formula	space group	case	theory	remark	result	lab value
orthorhombic Na4AuVO5	Cmcm	-	PBE+U	-	unit-cell edge length a 9.703 Å; b lattice parameter 5.848 Å; lattice constant c 10.84 Å	-
monoclinic HfSnSe4	C2/m	+1.2% biaxial strain parallel to (100)	PBE+D3(BJ)	-	unit-cell edge length a 13.89 Å; b lattice parameter 3.816 Å; lattice constant c 13.31 Å; ρ_calc 6.641 g/cm^3; ⟨d_NN⟩ 2.681 Å; shortest Sn–X distance (X in the first shell) 2.708 Å	-
monoclinic Co2PtNiSi4	Pm	ε_[010] = -2.4%, uniaxial	DFT (r2SCAN)	-	unit-cell edge length a 5.203 Å; b lattice parameter 3.256 Å; lattice constant c 5.869 Å; ρ_calc 8.084 g/cm^3; ⟨d_NN⟩ 2.278 Å; shortest Ni–X distance (X in the first shell) 2.327 Å	-
In2AlAsSb2	P3m1	at 2 GPa	DFT (PBEsol)	-	unit-cell edge length a 4.377 Å; lattice constant c 10.68 Å; ρ_calc 5.391 g/cm^3; ⟨d_NN⟩ 2.609 Å; shortest As–X distance (X in the first shell) 2.434 Å; largest As–ligand distance in the first coordination shell 2.649 Å	-
rhombohedral PbZnS2	R-3m	-	rev-vdW-DF2	-	unit-cell edge length a 3.925 Å; lattice constant c 45.82 Å; ρ_calc 5.487 g/cm^3; ⟨d_NN⟩ 2.509 Å; shortest Pb–X distance (X in the first shell) 2.690 Å; largest Pb–ligand distance in the first coordination shell 2.690 Å	-
hexagonal TiMoN2	P-6m2	-1% biaxial strain parallel to (0001)	DFT (PBEsol)	-	unit-cell edge length a 2.811 Å; lattice constant c 5.547 Å; ρ_calc 7.515 g/cm^3; ⟨d_NN⟩ 2.127 Å; shortest Mo–X distance (X in the first shell) 2.119 Å; largest Mo–ligand distance in the first coordination shell 2.119 Å	-
monoclinic ordered Ga0.75Al0.25P0.5As0.5	Cm	-	DFT (PBEsol)	-	unit-cell edge length a 13.03 Å; b lattice parameter 3.927 Å; lattice constant c 6.800 Å; ρ_calc 4.340 g/cm^3; ⟨d_NN⟩ 2.382 Å; interaxial angle β in the conventional cell 100.0 degrees	-
tetragonal Cu2ZnSnS4	I-4	-	DFT (r2SCAN)	-	unit-cell edge length a 5.412 Å; lattice constant c 10.82 Å; ρ_calc 4.604 g/cm^3; ⟨d_NN⟩ 2.322 Å; shortest Sn–X distance (X in the first shell) 2.437 Å; largest Sn–ligand distance in the first coordination shell 2.437 Å	a = 5.455, c = 10.88 Å, density = 4.56 g/cm³ (kesterite)
hexagonal Lu2Ni12As7	P-6	-	DFT (PBE)	-	unit-cell edge length a 9.328 Å; lattice constant c 3.798 Å	-
monoclinic H3TeCCl3	P21/c	-	r2SCAN+D3(BJ)	doubtful	unit-cell edge length a 10.27 Å; b lattice parameter 6.318 Å	a = 10.307 Å (crystal structure determination, on the paper's own axes)
monoclinic ordered NiSi0.25Ge0.75	Pm	ε_[001] = +1%, uniaxial	DFT (PBEsol)	-	unit-cell edge length a 5.277 Å; b lattice parameter 3.391 Å; lattice constant c 5.750 Å; ρ_calc 7.759 g/cm^3; ⟨d_NN⟩ 2.311 Å; shortest Si–X distance (X in the first shell) 2.263 Å	-
Fe7Co	P2/m	+1.6% biaxial strain in the (100) plane	DFT (PBE)	-	unit-cell edge length a 2.437 Å; b lattice parameter 4.077 Å; lattice constant c 9.476 Å; ρ_calc 7.970 g/cm^3; ⟨d_NN⟩ 2.437 Å; shortest Co–X distance (X in the first shell) 2.437 Å	-
trigonal Hf2TiSe6	P-3m1	+1.6% biaxial strain parallel to (11-20)	PBE+D3(BJ)	-	unit-cell edge length a 3.685 Å; lattice constant c 18.24 Å; ρ_calc 6.873 g/cm^3; ⟨d_NN⟩ 2.630 Å; shortest Se–X distance (X in the first shell) 2.580 Å; largest Se–ligand distance in the first coordination shell 2.668 Å	-
orthorhombic HfZr2NbO8	Pmm2	-1% biaxial strain parallel to (001)	DFT (PBEsol)	-	unit-cell edge length a 3.529 Å; b lattice parameter 3.529 Å; lattice constant c 10.26 Å; ρ_calc 7.560 g/cm^3; ⟨d_NN⟩ 2.052 Å; shortest Hf–X distance (X in the first shell) 2.051 Å	-
hexagonal TiS	P-6m2	ε_[0001] = +1%, uniaxial	DFT (PBEsol)	-	unit-cell edge length a 3.212 Å; lattice constant c 3.218 Å; ρ_calc 4.616 g/cm^3; ⟨d_NN⟩ 2.455 Å; shortest S–X distance (X in the first shell) 2.455 Å; largest S–ligand distance in the first coordination shell 2.455 Å	unstrained TiS (P-6m2): a = 3.287, c = 3.21 Å (powder); unstrained TiS (hexagonal, P63/mmc): density = 4.46 g/cm³ (theoretical density)
hexagonal ordered W0.5Mo0.5Co3	P-6m2	at 20 gigapascals	DFT (PBE)	-	unit-cell edge length a 4.993 Å; lattice constant c 4.003 Å; ρ_calc 12.17 g/cm^3; ⟨d_NN⟩ 2.440 Å	-
orthorhombic TiVO4	Cmmm	ε_[001] = -1%, uniaxial	DFT (PBEsol)	-	unit-cell edge length a 6.461 Å; b lattice parameter 6.522 Å; lattice constant c 2.846 Å; ρ_calc 4.509 g/cm^3; ⟨d_NN⟩ 1.912 Å; shortest V–X distance (X in the first shell) 1.902 Å	-
RuPt	P4/mmm	+1.6% biaxial strain in the (001) plane	DFT (r2SCAN)	-	unit-cell edge length a 2.758 Å; lattice constant c 3.843 Å; ρ_calc 16.83 g/cm^3; ⟨d_NN⟩ 2.738 Å; shortest Pt–X distance (X in the first shell) 2.738 Å; largest Pt–ligand distance in the first coordination shell 2.758 Å	-
tetragonal Y2PtZn	P4/mmm	+0.5% biaxial strain parallel to (001)	DFT (PBE)	-	unit-cell edge length a 3.571 Å; lattice constant c 6.986 Å; ρ_calc 8.168 g/cm^3; ⟨d_NN⟩ 3.050 Å; shortest Zn–X distance (X in the first shell) 3.113 Å; largest Zn–ligand distance in the first coordination shell 3.113 Å	-
tetragonal Zr6Mn7Ga8Ge8	I4/mmm	-	DFT (PBE)	-	unit-cell edge length a 8.655 Å; lattice constant c 12.45 Å	-
tetragonal ScCu2	I4/mmm	-	DFT (PBEsol)	-	unit-cell edge length a 3.254 Å; lattice constant c 8.259 Å; ρ_calc 6.535 g/cm^3; ⟨d_NN⟩ 2.644 Å	-
ordered Cd0.5Zn0.5Cl2	-	sheet	DFT (PBEsol)	-	unit-cell edge length a 3.653 Å; b lattice parameter 6.386 Å; ⟨d_NN⟩ 2.485 Å; separation of the outermost nuclei along the surface normal 2.833 Å	-
hexagonal TaMoPt2Se8	P-6m2	ε_[1-100] = -1.6%, uniaxial	r2SCAN+rVV10	-	unit-cell edge length a 3.419 Å; lattice constant c 25.12 Å; ρ_calc 8.396 g/cm^3; ⟨d_NN⟩ 2.544 Å; shortest Se–X distance (X in the first shell) 2.499 Å; largest Se–ligand distance in the first coordination shell 2.595 Å	-
rhombohedral Sn3Si4C3Ge4	R3m	at 2 gigapascals	r2SCAN+rVV10	-	unit-cell edge length a 3.265 Å; lattice constant c 80.69 Å; ρ_calc 5.317 g/cm^3; ⟨d_NN⟩ 2.199 Å; shortest Ge–X distance (X in the first shell) 2.324 Å; largest Ge–ligand distance in the first coordination shell 2.679 Å	-